DFT results

crystal, symmetry, system, theory, remark, result, experiment
beta-SrCN2, R-3m, -, HSE06, -, average volume per atom 17.3 Å3/atom, "volume 17.12 Å³/atom (293 K, diffraction)"
Nb2Pt, I4/mcm, at 9 GPa, HSE06, -, minimum optical phonon frequency ω_min at the Γ point (imaginary modes negative) 97.16 cm^-1, -
Al3CrGa, R-3m, -, r2SCAN, doubtful: the cell and its end members may not have kept one structure, ΔE_mix vs. Im-3m CrGa4 and Im-3m CrAl4 -8.225 meV per atom, -
CdPd7, Fm-3m, -, r2SCAN, -, density of states within about 0.2 eV of the Fermi energy 1.358 states/eV per atom, -
BaMgAl, I4/mmm, -2% uniaxial strain along [110], TM, -, average volume per atom 30.5 Å3/atom, -
LuNaO2, P6_3/mmc, "ε = +2% along [1-100], all other strain components zero", PBEsol, -, static εr 16.0, -
TiSi4C5, I-4, "+3.6% biaxial strain in the (001) plane, other dimensions held", PBEsol, -, static εr 14.8, -
Co7In, Fm-3m, lattice fixed to that of Rh7In, r2SCAN, -, magnetic moment 1.60 μ_B/atom, -
Ir3Li3Si2SnTi3, Imm2, -, PBEsol, -, calculated bandgap energy 0.99 eV, -
Sr2ZrPbO6, Pm, -, r²SCANh, -, average volume per atom 18.9 Å3/atom, -
H2HfSe, Pmn2_1, "ε_[100] = -1%, uniaxial", r²SCAN+SOC, -, calculated smallest valence-to-conduction band gap at the same k-point 0.535 eV, -
BaCu2Sb2, P4/nmm, -, PBEsol, -, average volume per atom 22.7 Å3/atom, -
KAg3HfSe4, P-43m, -, PET-OMat-S (machine-learned potential), without LO-TO splitting, highest phonon wavenumber at q = 0 (without LO–TO splitting) 243 cm^-1, -
AgLaPd2Pt2, Imm2, lattice fixed to that of SrPd2Pt2Ag, PBEsol+U+SOC, -, density of states within about 0.2 eV of the Fermi energy 0.752 states/eV per atom, -
Cd7Se5Te2, R-3m, -, r2SCAN, -, minimum optical phonon frequency ω_min at the Γ point (imaginary modes negative) 24.46 cm^-1, -
AlBa2NbO6, P4/mmm, -, optB86b-vdW, doubtful: it includes the strain energy of another functional's geometry, E_form -3.20 eV/atom, -
CaPb2SnTe4, P2/m, +2.4% uniaxial strain along [001], DD-r²SCANH, -, calculated smallest valence-to-conduction band gap at the same k-point 0.909 eV, -
AgCNO, P2_1/m, (001) plane strained biaxially by +1%, rVV10, -, minimum optical phonon frequency ω_min at the Γ point (imaginary modes negative) 38.63 cm^-1, -
MgScTa, I4mm, lattice fixed to that of MgScZr, PBEsol, -, ρ0λ within the basal plane 11.91 10⁻¹⁶ Ω m²; ρ0λ along c 61.38 10⁻¹⁶ Ω m², -
Al4AsN2P, I-42m, -, SevenNet-l3i5 (machine-learned potential), -, average volume per atom 15.2 Å3/atom, -
As5B2Ga4Sb, P3m1, -, r2SCAN, -, mass density 5.396 g/cm3; mean nearest-neighbor separation 2.323 angstrom; lattice parameter along the a axis 3.842 angstrom; length of lattice vector c 19.18 angstrom; average of the 4 shortest interatomic distances from the B site 2.294 angstrom, -
HgMg2O5Zn2, R3m, -, HSE06, -, average volume per atom 12.8 Å3/atom, -
L21 GaHfNi2, -, -, PBEsol+DMFT, -, max. long-lived d moment (PM state) 0.085 Bohr magnetons; largest instantaneous d-shell magnetic moment 1.012 Bohr magnetons; mass enhancement m*/m 1.240, -
SrCO3, R3m, -, mBJ, -, calculated bandgap energy 7.01 eV, -